Simulation summary

LaIr2O6 in P-31m was studied in MACE-MPA-0 (machine-learned potential), where its V/N equals 14.0 Å3/atom.
Experimentally, La2S3 (Pnma) has a volume of 25.78 Å³/atom (diffraction). La2S3 in Fddd was studied in HSE06, where its V/N equals 31.6 Å3/atom.
TiMnS4 in P2/m was studied in rVV10, where its V/N equals 19.3 Å3/atom.
Within PBEsol, ordered KNaZn1.5Cd0.5BiSb in Cm is found to have a V/N of 28.7 Å3/atom.